DFT results

VTaC₂(10-10) surface [R-3m, no. 166], 5.2 Å film by rev-vdW-DF2 => theoretical band-gap energy 0.00 eV
B<sub>2</sub>Te<sub>5</sub> [I4/m, no. 87], Zn dopant on a B site, Zn doping level: 12.5% by PBE => a-axis length 7.924 Å, c-axis length 6.298 Å, average bond length at the dopant site (4 nearest neighbors) 2.625 Å, relative variation of the volume per atom 0.720 %
zinc-blende GaAs(110) surface, 6.1 Å film by r2SCAN => EA 4.68 eV; vs experimental value: electron affinity = 4.07 eV (single crystal, (110) face, photoelectric threshold minus gap)
rutile-type IrO₂ by LDA => E_f -1.27 eV per atom; vs experimental value: formation enthalpy = -242.7 kJ/mol (298.15 K)
SiGe [R-3m, no. 166], substitutional Al on the Si site (Al_Si), under -1% of biaxial strain in the (0001) plane ({111} on the underlying cubic axes), 12.5% Al by PBEsol => a-axis length 3.893 Å, c-axis length 19.39 Å, average bond length at the dopant site (4 nearest neighbors) 2.410 Å, relative variation of the volume per atom 0.827 %
Sr4MgZnB4O12 [C2/m] by PBE => B_0 95 GPa
InAlN₂ [Cm, no. 8], substitutional C on the N site (C_N) (site 6 of 6), 1 in 18 by r2SCAN => total magnetic moment per cell 0.998 μ_B, max. atomic spin moment m_s 0.290 μ_B
RuCoGeSi(100) surface [P2₁, no. 4], 4.6 Å film by PBE => mean density of states in a window of roughly ±0.2 eV centred on E_F 0.731 states/eV per atom, spin polarization near the Fermi level -27.03 %, max. atomic spin moment m_s 0.432 μ_B
Al₂AsSb(11-20) surface [P3m1, no. 156], 8.4 Å film by PBEsol => EA 3.90 eV
Sb2SeTe2, neutral Te-on-Se antisite in a sheet, 35-atom cell by PBEsol (remark: doubtful) => EA 4.57 eV
Ca₂SeTe(11-20) surface [R3m, no. 160], 9.5 Å film by PET-OMat-S+D3(BJ) (machine-learned potential) => surface energy 0.48 J/m^2
EuGe2-type CaSi₂ [P-3m1, no. 164] by PBE => V/N 21.6 Å³ per atom; vs experimental value: volume = 22.25 Å³/atom (diffraction)
Pt₃TeSSe₄, two-dimensional (2D) nanosheet by HSE06 (remark: doubtful) => EA 4.48 eV
MnCoAl₂(110) surface [P4/mmm, no. 123], 5.9 Å film by PBEsol => magnetic moment per atom 0.80 μB/atom
cubic BAs [F-43m], (110) surface, 20.4 Å film by HSE06@PBE => valence band maximum below the vacuum level 5.42 eV
TiNbCo₃Al₃ [R-3m, no. 166], substitutional Mn on the Co site (Mn_Co), 1 in 12 by vdW-DF-C09 (remark: doubtful) => total magnetic moment per cell 1.627 μ_B